r2SCAN meta-GGA gives ordered PbSe0.6Te0.4 (space group Immm) an atomic volume of 31.6 Å3/atom.

DFT (PBEsol) gives TiRhNiCu (space group Pmmm) (lattice parameters set to HfRhNiCu values) a DOS near EF (about ±0.2 eV) of 0.401 states/eV per atom, an average electron speed at the Fermi level of 2.306 10⁵ m/s and a maximum local spin moment of 0.000 μ_B.

r2SCAN meta-GGA predicts that ordered CdS0.5Se0.25Te0.25 (space group C2/m) has an atomic volume of 22.9 Å3/atom.

DFT-LDA gives ordered BaGa0.5Al0.5 (space group R3m) (+1.5% biaxial strain parallel to (0001)) an atomic volume of 37.8 Å3/atom.

vdW-DF2 predicts that As2S2Te (space group R3m) has an atomic volume of 26.1 Å3/atom.

optB86b-vdW gives Fr2CuBr5 (space group P4/mmm) a DOS near EF (about ±0.2 eV) of 0.612 states/eV per atom.

HSE06 hybrid DFT gives In2AlN3 (space group P3m1) (uniaxial [0001] strain of -0.5%) a calculated Eg of 1.40 eV.

DFT (PBEsol) gives Sc4TiN4 (space group I4/m) a calculated Eg of 0.00 eV.

r2SCAN+SOC predicts that Nb4CN3 (space group Fmm2) has an atomic volume of 11.0 Å3/atom.

Measurements on unstrained BaAl2O4 (P6322) find a volume of 14.82 Å³/atom (diffraction). SCAN+rVV10 gives BaAl2O4 (space group C2) (uniaxial [001] strain of -2.4%) (remark: doubtful) an atomic volume of 14.6 Å3/atom.

DFT-LDA gives PbSe2 (space group I4/mcm) (-0.75% biaxial strain parallel to (001)) an atomic volume of 25.1 Å3/atom.

r2SCAN meta-GGA predicts that TiAgZnSn (space group P4mm) has a ρ_calc of 7.877 g/cc, a nearest-neighbor distance averaged over all atoms of 2.797 Å, a lattice parameter a of 3.032 Å, a lattice constant c of 7.792 Å and an average Sn-site bond length (12 nearest neighbors) of 3.070 Å.